Computed values

PET-OMAD-S (machine-learned potential) gives NbTaN$_2$ [P$\bar{3}$m1] a volume of 10.4 Å^3/atom. GFN1-xTB (tight binding) gives Nb$_2$Ti$_5$N$_7$ [C2/m] (ordered, space group C2/m, 33% unlike pairs) a volume of 8.6 Å^3/atom. DFT (PBEsol) gives Mg$_4$Se$_3$Te [Cm] (-1.5% (001) biaxial strain) a volume of 27.4 Å^3/atom. DFT (PBEsol) predicts that Pb$_2$RbO$_6$I [Fm$\bar{3}$m] has a volume of 16.1 Å^3/atom. DFT (PBEsol) gives Tl (thallium metal) [P6$_3$/mmc] (-1% (0001) biaxial strain) (remark: doubtful: the k-mesh, or the interpolation on it, may be too coarse) a volume of 29.0 Å^3/atom. Experimentally, unstrained Tl (P63/mmc) has a volume of 28.57 Å³/atom (297 K, diffraction). DFT (PBEsol) gives γ-TaNO (-0.8% (001) biaxial strain) a volume of 13.3 Å^3/atom. In experiments on unstrained TaNO (C2/m), the volume is 13.51 Å³/atom (diffraction). PET-MAD-S 1.6 (machine-learned potential) gives Ge$_3$Si [P$\bar{4}$m2] a volume of 22.1 Å^3/atom. DFT (PBEsol) predicts that Pb$_2$PTaO$_6$ [Amm2] has a volume of 13.8 Å^3/atom. DFT (PBE) gives NiMo$_2$TiGe$_8$ [Pm] a volume of 16.3 Å^3/atom. GFN1-xTB (tight binding) gives Si3CGe2 [P3m1] (+2.25% biaxial strain in the (0001) plane) a volume of 19.5 Å^3/atom. MACE-MPA-0 (machine-learned potential) gives Zr$_3$GeO$_8$ [Pmm2] a volume of 11.5 Å^3/atom. In experiments on Zr3GeO8 (I-42m), the volume is 10.91 Å³/atom (diffraction). DFT (PBE) predicts that Ho3Mn5Au4Cu2 [Pmmn] has a volume of 18.5 Å^3/atom. DFT (PBEsol) gives Au2SnS3 [Imm2] a volume of 23.1 Å^3/atom. MACE-MPA-0 (machine-learned potential) predicts that Mg$_2$GeZnO$_4$ [Amm2] has a volume of 13.9 Å^3/atom. DFT (PBE) predicts that Si$_3$Ge$_5$ [Pm] (+2% (010) biaxial strain) has a volume of 23.3 Å^3/atom. PET-OMat-S (machine-learned potential) gives Sc$_2$CS [P3m1] a volume of 20.1 Å^3/atom. PET-OMat-S (machine-learned potential) predicts that Ag$_3$Cs$_5$ [P3m1] has a volume of 68.5 Å^3/atom. DFT (PBE) gives Sn$_3$SiGe$_4$ [P$\bar{4}$3m] (-0.8% (001) biaxial strain) a volume of 27.4 Å^3/atom. PET-OMat-S (machine-learned potential) predicts that Al2NP [P3m1] (-1.2% biaxial strain in the (0001) plane) has a volume of 15.0 Å^3/atom. EAM (force field) gives Ni$_2$Co$_3$Pd$_5$ [Cmmm] a volume of 13.2 Å^3/atom. DFT-LDA predicts that defect chalcopyrite CdIn2Te4 [I-4] has a volume of 32.9 Å^3/atom. In experiments on it, the volume is 34.10 Å³/atom (diffraction). DFT (PBEsol) predicts that cubic perovskite SrNbO3 [Pm-3m] has a volume of 13.0 Å^3/atom. Experiment gives SrNbO3 (Pnma) a volume of 13.07 Å³/atom (diffraction). PBE+D3 gives ZnGePAs [R3m] (pressure: 2 GPa) a volume of 21.1 Å^3/atom. DFT (PBE) predicts that Zr$_2$TiSi [R$\bar{3}$m] (remark: not the ground state) has a volume of 18.7 Å^3/atom.